CoNi4Cu3 in Cmmm by PBEsol -> atomic volume 10.7 Å³/atom
alpha-Fe, -0.8% uniaxial strain parallel to [111] by EAM (force field) -> atomic volume 11.6 Å³/atom [measured: unstrained Fe (Im-3m): volume = 11.64 Å³/atom (10 K, diffraction)]
VTi5C6 in C2/m by GFN1-xTB (tight binding) -> atomic volume 9.4 Å³/atom
Co5Cu2Al7 in P4/mmm by MACE-MPA-0 (machine-learned potential) -> atomic volume 12.0 Å³/atom
Y3PS2 in C2/m, C2/m ordering by MACE-MPA-0 (machine-learned potential) -> atomic volume 21.8 Å³/atom
NaLa2TlSe3S in C2/m, C2/m ordering, 50% unlike pairs by HSE06 -> atomic volume 30.2 Å³/atom
SrCdTi2N4 in P4mm by HSE06 -> atomic volume 13.7 Å³/atom
ferroelectric LiTaO3 in R3c by MACE-MPA-0 (machine-learned potential) -> atomic volume 10.9 Å³/atom [measured: volume = 10.56 Å³/atom (diffraction)]